Calculated properties

At the LDA level, hexagonal close-packed Zn ((11-20) plane strained biaxially by +4.5%) shows a volume per atom of 15 Å³ per atom. When unstrained Zn (P63/mmc) is measured, the volume is 15.21 Å³/atom (diffraction).

According to PET-OMAD-S (machine-learned potential), SrIn4 [I4/mmm] has a volume per atom of 28 Å³ per atom.

According to PET-OMAD-S (machine-learned potential), rosiaite (PbSb2O6) has a volume per atom of 15 Å³ per atom. When it is measured, the volume is 14.54 Å³/atom (diffraction).

According to PBEsol, A15 Zr3Au [Pm-3n] has a volume per atom of 20 Å³ per atom. Measurements on it find a volume of 20.64 Å³/atom (diffraction).

According to PBE+D3(BJ), CdZn3O4 [P-43m] has a volume per atom of 13 Å³ per atom.

At the PBEsol level, TiSiC2 [P3m1] shows a volume per atom of 11 Å³ per atom.

According to PBEsol, rhombohedral Al4C3 ((0001) plane strained biaxially by -1.6%) has a volume per atom of 11 Å³ per atom. When unstrained Al4C3 (R-3m) is measured, the volume is 11.42 Å³/atom (diffraction).

According to SevenNet-l3i5 (machine-learned potential), face-centered cubic Ti (under 8 GPa pressure) has a volume per atom of 16 Å³ per atom. Measurements on Ti (P63/mmc) at ambient pressure find a volume of 17.64 Å³/atom (diffraction).

According to PBEsol+D3, CaC2-I [I4/mmm] (+1.5% uniaxial strain parallel to [110]) has a volume per atom of 16 Å³ per atom. Experimentally, unstrained CaC2 (P-1) has a volume of 16.32 Å³/atom (diffraction).

At the PET-OMAD-S (machine-learned potential) level, Ru3Ir [Pm-3m] shows a volume per atom of 14 Å³ per atom.

At the PET-OMAD-S (machine-learned potential) level, Ga4SbN3 [P-43m] shows a volume per atom of 15 Å³ per atom.

According to PBEsol, beta-PdZn [P4/mmm] has a volume per atom of 14 Å³ per atom. When it is measured, the volume is 14.06 Å³/atom (diffraction).

At the r2SCAN level, CsCl-type CaTl [Pm-3m] shows a volume per atom of 29 Å³ per atom. Experiment gives it a volume of 28.47 Å³/atom (diffraction).

At the CHGNet 0.3.0 (machine-learned potential) level, epsilon-TiH2 (under 5 GPa pressure) (remark: doubtful: it relaxed to a cell whose proportions differ from the given one's by over 8%) shows a volume per atom of 7 Å³ per atom. Experiment gives TiH2 (I4/mmm) at ambient pressure a volume of 7.25 Å³/atom (diffraction).

According to PBEsol, PdS [P42/mmc] has a volume per atom of 18 Å³ per atom. Experiment gives PdS (P42/m) a volume of 17.07 Å³/atom (diffraction).

According to r2SCAN, zinc-blende ZnTe has a volume per atom of 29 Å³ per atom. In the lab, ZnTe (F-43m) shows a volume of 28.08 Å³/atom (diffraction).

At the AM05 level, CaMg2Sb2 [C2/m] shows a volume per atom of 28 Å³ per atom. Experimentally, CaMg2Sb2 (P-3m1) has a volume of 28.51 Å³/atom (diffraction).

At the LDA level, rock-salt KCl [Fm-3m] shows a volume per atom of 28 Å³ per atom. When KCl (Fm-3m) is measured, the volume is 30.94 Å³/atom (diffraction).

At the GFN1-xTB (tight binding) level, InB3N4 [P-43m] (+0.75% biaxial strain in the (001) plane) shows a volume per atom of 8 Å³ per atom.

According to PET-OMat-S (machine-learned potential), Rb2PtC2 [P-3m1] ((0001) plane strained biaxially by +3%) has a volume per atom of 29 Å³ per atom. Measurements on unstrained Rb2PtC2 (P-3m1) find a volume of 26.08 Å³/atom (diffraction).

According to PBEsol, rock-salt NaCl [Fm-3m] (+1.5% biaxial strain in the (001) plane) has a volume per atom of 22 Å³ per atom. In the lab, unstrained NaCl (Fm-3m) shows a volume of 22.43 Å³/atom (298 K, diffraction).

At the PET-OMAD-S (machine-learned potential) level, Li3Sb [Fm-3m] (under 1.5 GPa pressure) shows a volume per atom of 16 Å³ per atom. Experiment gives Li3Sb (Fm-3m) at ambient pressure a volume of 17.64 Å³/atom (diffraction).

At the PBE level, delafossite AgInO2 [R-3m] shows a volume per atom of 15 Å³ per atom. In experiments on AgInO2 (R-3m), the volume is 14.63 Å³/atom (diffraction).

According to PBEsol+SOC, face-centered cubic Ir (+3.6% uniaxial strain parallel to [001]) has a volume per atom of 14 Å³ per atom. Experiment gives unstrained Ir (Fm-3m) a volume of 14.15 Å³/atom (diffraction).

According to LAK, tetragonal PbTiO3 [P4mm] has a volume per atom of 14 Å³ per atom. As measured, it has a volume of 12.66 Å³/atom (90 K, diffraction).

At the PBEsol level, rock-salt CdTe [Fm-3m] shows a volume per atom of 27 Å³ per atom. In the lab, CdTe (F-43m) shows a volume of 34.01 Å³/atom (diffraction).

At the WC level, cubic BaF2 [Fm-3m] (-2.4% uniaxial strain parallel to [001]) shows a volume per atom of 19 Å³ per atom. When unstrained BaF2 (Fm-3m) is measured, the volume is 19.86 Å³/atom (diffraction).

According to LDA, CaZn2P2 [P-3m1] (at 10 GPa) has a volume per atom of 16 Å³ per atom. Experimentally, CaZn2P2 (P-3m1) at ambient pressure has a volume of 19.31 Å³/atom (diffraction).

At the PBEsol level, cubic perovskite CaNiH3 shows a volume per atom of 8 Å³ per atom. Experimentally, CaNiH3 (Pm-3m) has a volume of 8.96 Å³/atom (diffraction).

According to PBE, wurtzite CdSe [P63mc] has a volume per atom of 30 Å³ per atom. Experiment gives CdSe (P63mc) a volume of 28.05 Å³/atom (diffraction).

According to rVV10, fcc Tc has a volume per atom of 15 Å³ per atom. Experiment gives Tc (P63/mmc) a volume of 14.30 Å³/atom (diffraction).

At the LAK level, CsCl-type OsAl shows a volume per atom of 14 Å³ per atom.